Calculated properties

| Compound | Space group | Case | experiment | Theory | V/N [Å^3/atom] |
|---|---|---|---|---|---|
| orthorhombic HfZr2O6 | Immm | under 16 GPa pressure | - | PET-OMat-S (machine-learned potential) | 10.4 |
| rhombohedral Bi2Te2Se | R-3m | (0001) in-plane biaxial strain of -1.5% | - | SevenNet-0+D3(BJ) (machine-learned potential) | 31.3 |
| orthorhombic SrSnO3 | Imma | (001) in-plane biaxial strain of -4.5% | unstrained SrSnO3 (Pnma): volume = 13.07 Å³/atom (diffraction) | PET-OMat-S (machine-learned potential) | 13.0 |
| cubic YScAuGa | P-43m | under 3 GPa pressure | - | PET-MAD-S 1.6 (machine-learned potential) | 20.3 |
| tetragonal K2PbSnCl6 | P4/mmm | - | - | GGA-PBE | 35.9 |
| NaLi3C2O6 | C2/m | at 4 GPa | - | GGA-PBE | 9.7 |
| orthorhombic Ga4P3N | Amm2 | - | - | DFT-LDA | 17.3 |
| trigonal W2S3Se | P3m1 | - | - | r2SCAN+rVV10 | 18.7 |
| NbVW2 | P2/m | -2.4% uniaxial strain along [010] | - | GGA-PBE | 15.8 |
| HfN | F-43m | +2% biaxial strain in the (110) plane | unstrained HfN (Fm-3m): volume = 11.53 Å³/atom (diffraction) | GGA-PBEsol | 14.9 |
| trigonal TaMoS3Te | P3m1 | - | - | optB88-vdW | 21.0 |
| orthorhombic BiPO4 | Pbcn | - | BiPO4 (P21/m): volume = 13.44 Å³/atom (diffraction) | PET-OMat-S (machine-learned potential) | 12.6 |
| orthorhombic Ta2W | Fmmm | - | - | MACE-MPA-0 (machine-learned potential) | 17.4 |
| w-BN | P6_3mc | - | BN (F-43m): volume = 5.91 Å³/atom (diffraction) | GGA-PBEsol | 5.9 |
| tetragonal NaLi2CuO2 | I4mm | - | - | GGA-PBEsol | 11.6 |
| altaite (PbTe) | - | (001) in-plane biaxial strain of +1% | unstrained PbTe (Fm-3m): volume = 33.61 Å³/atom (298 K, diffraction) | PET-OMat-S (machine-learned potential) | 36.1 |
| tetragonal Li2PbSb2O7 | I4/mmm | - | - | r2SCAN meta-GGA | 11.9 |
| tetragonal Ca2LaTaO6 | I4/m | - | - | GGA-PBE | 14.8 |
| tetragonal InGa2P2As | I-4m2 | - | - | PET-OMAD-S (machine-learned potential) | 22.7 |
| tetragonal WO3 | P4/ncc | - | volume = 13.74 Å³/atom (diffraction) | GGA-PBEsol | 13.6 |
| Ta4NbC5 | R-3m | - | - | GGA-PBE | 11.2 |
| monoclinic Hf3S4Se2 | Cm | (010) in-plane biaxial strain of +0.5% | - | SevenNet-0+D3(BJ) (machine-learned potential) | 22.3 |
| rhombohedral CoNiSi4 | R-3m | +1% uniaxial strain parallel to [1-100] | - | GGA-PBEsol | 12.7 |
| cubic CuGa5Se8 | F-43m | - | - | optB88-vdW | 22.9 |
| cubic Ca2Ta2O7 | Fd-3m | - | volume = 12.67 Å³/atom (diffraction) | GGA-PBEsol | 12.8 |
| tetragonal Cu3PTe4 | I-42m | (100) in-plane biaxial strain of -2% | - | r2SCAN meta-GGA | 25.1 |
| tetragonal Pb2HfTiO6 | I4/m | (001) in-plane biaxial strain of +1.6% | - | PET-MAD-S 1.6+D3(BJ) (machine-learned potential) | 13.2 |
| tetragonal Fe2Co3Ni3 | P-4m2 | - | - | SevenNet-0 (machine-learned potential) | 11.1 |
| cubic In | Pm-3m | - | In (I4/mmm): volume = 26.14 Å³/atom (diffraction) | r2SCAN+D3(BJ) | 27.2 |
| rhombohedral GaLuO3 | R-3 | - | - | r2SCAN+D4 | 11.4 |
| SnGe3Se2S2 | Pm | -1.5% biaxial strain in the (001) plane | - | rev-vdW-DF2 | 22.6 |
| rhombohedral In5Ga2PAs6 | R3m | (0001) in-plane biaxial strain of -1.5% | - | GGA-PBEsol | 25.7 |